DFT results

ZrNbCN (space group P4/mmm) was studied in GGA-PBEsol, where its volume equals 11.4 A^3/atom.
Within PET-MAD-S 1.6 (machine-learned potential), ordered In₀.₂₅Sc₀.₇₅N (space group Pmm2) is found to have a volume of 13.7 A^3/atom.
Within PET-MAD-S 1.6+D3(BJ) (machine-learned potential), Bi₂S₃ (space group R3̄m) is found to have a volume of 25.9 A^3/atom. As measured, Bi2S3 (Pnma) has a volume of 24.91 Å³/atom (diffraction).
Within GGA-PBEsol, half-Heusler MgCuSb (space group F-43m) (+0.75% biaxial strain in the (001) plane) is found to have a volume of 19.7 A^3/atom. Measurements on unstrained MgCuSb (F-43m) find a volume of 19.55 Å³/atom (diffraction).
ordered AlP₀.₅As₀.₅ (space group P3m1) was studied in r2SCAN+rVV10, where its volume equals 21.6 A^3/atom.
K₂SnGeBr₆ (space group Pm) was studied in PET-MAD-S 1.6 (machine-learned potential), where its volume equals 35.5 A^3/atom.
CrTi2HfN4 (space group P2/m) was studied in PET-OMat-S (machine-learned potential), where its volume equals 10.0 A^3/atom.
TaVN₂ (space group P3m1) was studied in GGA-PBE, where its volume equals 11.9 A^3/atom.
Within GGA-PBEsol, In₂GaAl₂P₅ (space group R3m) is found to have a volume of 22.3 A^3/atom.
Within TPSS, SbAl₂PAs₂ (space group I4̄m2) (P = 2 GPa) is found to have a volume of 24.6 A^3/atom.
Within GGA-PBE, body-centered tetragonal ZnO (-1% [001] uniaxial strain) is found to have a volume of 13.0 A^3/atom. Experiment gives unstrained ZnO (P63mc) a volume of 11.90 Å³/atom (298 K, diffraction).
rock-salt YN (space group Fm3̄m) was studied in PET-MAD-S 1.6 (machine-learned potential), where its volume equals 14.8 A^3/atom. Experiment gives it a volume of 14.50 Å³/atom (diffraction).
VF₂ (space group P4₂/mnm) (+0.5% biaxial strain parallel to (001)) was studied in MACE-MPA-0 (machine-learned potential), where its volume equals 13.1 A^3/atom. In the lab, unstrained VF2 (P42/mnm) shows a volume of 12.44 Å³/atom (diffraction).
Within PET-OMAD-S (machine-learned potential), Zn2SnO4 (space group Pbam) (+0.5% biaxial strain in the (001) plane) is found to have a volume of 11.6 A^3/atom.
L11 PtCu (space group R-3m) (-1% uniaxial strain along [0001]) was studied in GGA-PBE, where its volume equals 14.0 A^3/atom.
SrAu5 (space group P6/mmm) was studied in r²SCAN, where its volume equals 21.3 A^3/atom. In experiments on it, the volume is 21.10 Å³/atom (diffraction).
Within PET-OMAD-S (machine-learned potential), AuAg₂Bi₂ (space group Cmce) (P = 2 GPa) is found to have a volume of 21.9 A^3/atom.
Sb2NAs (space group P-4m2) was studied in SCAN, where its volume equals 24.3 A^3/atom.
hexagonal Ni₂In was studied in GGA-PBE, where its volume equals 14.2 A^3/atom. Experimentally, it has a volume of 12.97 Å³/atom (diffraction).
Within GGA-PBEsol, Sn₄GeSi₇ (space group Pm) (-3% biaxial strain parallel to (001)) is found to have a volume of 23.4 A^3/atom.
ZnMnTe2 (space group R3m) was studied in GGA-PBEsol (remark: not the ground state), where its volume equals 29.7 A^3/atom.
Within LDA, PbFBr (space group P4/nmm) is found to have a volume of 21.0 A^3/atom. Measurements on it find a volume of 22.10 Å³/atom (diffraction).
Sr₂PbTiO₆ (space group P4mm) was studied in GGA-PBEsol, where its volume equals 14.5 A^3/atom.
Within optB88-vdW, Ag (space group Fm3̄m) is found to have a volume of 18.2 A^3/atom. As measured, it has a volume of 16.87 Å³/atom (diffraction).